Calculated properties

At the MACE-MPA-0+D3(BJ) (machine-learned potential) level, a N-on-S substitution in BaIn2S2Se2 (space group Cccm) (1/8 substitution) shows a substitution energy E_sub of 3.1 eV.
According to DFT (PBEsol), a (311) slab of IrSn2 (space group Fm-3m) (thickness t = 3.8 Å) has a γ_surf of 1.2 J m⁻².
At the DFT (PBEsol) level, a Hf-on-Ta substitution in TiTa2Ge3Si3 (space group C2) (25% Hf-doped) shows an electronic density of states near the Fermi level (within about 0.4 eV) of 0.289 states/eV per atom.
According to PET-OMat-S (machine-learned potential), a Cl-on-P substitution in MnFe4B2P (space group Fmmm) (1/4 substitution) has a substitution energy E_sub of 3.9 eV.
According to PET-OMat-S (machine-learned potential), Au3Cu3Ga (space group P63/m) has an elastic stiffness c44 of 17.52 GPa, a Poisson's ratio (Hill) of 0.423, a longitudinal wave velocity of the polycrystalline aggregate of 3.427 km/s, a shear sound speed (polycrystalline) of 1.252 km/s and a Debye temperature Θ_D from the average sound velocity of 171.1 K.
According to SCAN+rVV10, the (100) surface of YTaIr2Sb2 (space group Pmn21) (11.2 Å film) has a calculated bandgap energy of 0.0 eV.
At the TM level, a (100) slab of dirubidium chromium tetrachloride (space group I4/mmm) (thickness t = 9.9 Å) shows an electronic density of states near the Fermi level (within about 0.2 eV) of 0.156 states/eV per atom, a spin polarisation near the Fermi level of 100 % and a largest atomic spin magnetic moment of 3.803 μB.
At the r2SCAN+SOC level, a Tl-on-In substitution (site 1 of 2) in MgRh4In3 (space group I4/mmm) (8.33% Tl-doped) shows an electronic density of states near the Fermi level (within about 0.4 eV) of 0.248 states/eV per atom.
According to SevenNet-0 (machine-learned potential), Ti7AlO12 (space group P1) has a volume per atom of 10 Å3/atom.
At the HSEsol level, Au substituting for Rh (6-fold site) in Yb4Rh7Sb6 (space group Im-3m) (1 in 14) shows an electronic density of states near the Fermi level (within about 0.4 eV) of 0.533 states/eV per atom.
According to HSE06 hybrid DFT, fergusonite yttrium orthotantalate (space group C2/c) has a calculated max. energy gap near E_F of 5.736 eV and a calculated HOMO-LUMO energy gap ΔE_HL of 5.736 eV. In experiments on it, the optical gap is 5.0 eV (single crystal, absorption edge from Tauc plots of polarized transmittance).
According to r2SCAN+SOC, the (100) surface of TiCuSb (space group I4/mmm) (11.6 Å film) has a vacuum work function of 4.4 eV.
According to HSE06 hybrid DFT, a (11-20) slab of Ti4CP2N (space group P-3m1) (thickness t = 6.3 Å) has a calculated bandgap energy of 0.0 eV.
At the HSE06 hybrid DFT level, a Mg-on-La substitution in LaNi2O4 (space group C2/c) (1/4 substitution) (remark: doubtful: the cell isn't fully relaxed) shows a substitution energy E_sub of 4.2 eV.
According to rVV10, a Bi-on-Se substitution (next to 2 Ge and 1 Sn) in a sheet of SnGeSe2 (1/16 substitution) (remark: doubtful) has a vacuum work function of 4.2 eV.
At the DFT (PBEsol) level, Co2PtNi2 (space group I4/mmm) shows an electronic density of states near the Fermi level (within about 0.2 eV) of 1.172 states/eV per atom, a spin polarisation near the Fermi level of -63.11 %, an isotropic shear modulus μ (Hill approximation) of 109.4 GPa, a Young's modulus E in the Hill approximation of 285.3 GPa, an elastic stiffness c11 of 430.5 GPa and an elastic stiffness c12 of 119.7 GPa.
According to r2SCAN meta-GGA, Ca2Pt4Al3Si (space group P-4m2) has an electronic density of states near the Fermi level (within about 0.4 eV) of 0.452 states/eV per atom.
At the HSE06 hybrid DFT level, a Sn-on-Al substitution (4-fold site) in Sr3Pd2Al9 (space group Immm) (5.56% Sn-doped) shows an electronic density of states near the Fermi level (within about 0.4 eV) of 0.328 states/eV per atom.
According to DFT-LDA, neutral antisite Al on the Zr sublattice in Zr3IrRhNiAl3 (space group P3) (calculated in a cell of 27 atoms) has an electronic density of states near the Fermi level (within about 0.4 eV) of 0.557 states/eV per atom.
At the DFT (PBEsol) level, Ba2SiGe3 (space group Imm2) shows a volume per atom of 27 Å3/atom.
According to DFT (PBEsol), a (10-10) slab of Ti6PtTe2 (space group P-62m) (thickness t = 12.5 Å) has a calculated bandgap energy of 0.0 eV.
According to rev-vdW-DF2, Sb8SeS5Te6 (space group Cm) has an E_f of -0.2 eV per atom.
At the DFT (PBEsol) level, the neutral Ca self-interstitial in Ca6VO8 (space group I4/mmm) (calculated in a cell of 30 atoms) shows a spin polarisation near the Fermi level of 99.47 %, a total magnetization of the cell of 4 μB and a largest atomic spin magnetic moment of 1.611 μB.
At the HSE06 hybrid DFT level, a (11-20)-cut slab of lithium bromide (~8 Å thick, outermost Br replaced by F) shows a valence band maximum below the vacuum level of 7.1 eV.
According to EAM (force field), PtAu8 (space group I4/mmm) has an elastic stiffness c44 of 43.93 GPa, a Poisson's ratio (Hill) of 0.421, a longitudinal wave velocity of the polycrystalline aggregate of 3.230 km/s, a shear sound speed (polycrystalline) of 1.193 km/s and a Debye temperature Θ_D from the average sound velocity of 157.6 K.
According to PET-OMat-S (machine-learned potential), a neutral Ge vacancy defect (site 3 of 6) in SnGe3 (space group R3m) (32-atom supercell, Ge-rich conditions) has a formation energy E_f of 2.2 eV.
According to DFT (PBEsol), Sc4InGaN2 (space group P-6m2) has a bulk elastic modulus of 112 GPa.
According to r2SCAN meta-GGA, beta-Cu2V2O7 (space group C2/c) (remark: not the ground state) has a Debye temperature Θ_D from the average sound velocity of 395.1 K.
According to r2SCAN+D3(BJ), the (100) surface of RbLiBr2 (space group Immm) (6.4 Å film) has a valence band maximum below the vacuum level of 6.0 eV.
At the r2SCAN meta-GGA level, BaFeTeO6 (space group P312) shows a volume per atom of 15 Å3/atom.
At the PET-OMAD-S (machine-learned potential) level, the neutral Nb self-interstitial in Ba3YNb2O9 (space group P-3m1) (30-atom supercell, referenced to the pure elements) shows a formation energy E_f of 5.9 eV.
At the r2SCAN meta-GGA level, a N-on-O substitution (site 2 of 3) in NaLi2AsO4 (space group Pmn2_1) (1/16 substitution) shows a total magnetization of the cell of 1 μB and a largest atomic spin magnetic moment of 0.634 μB.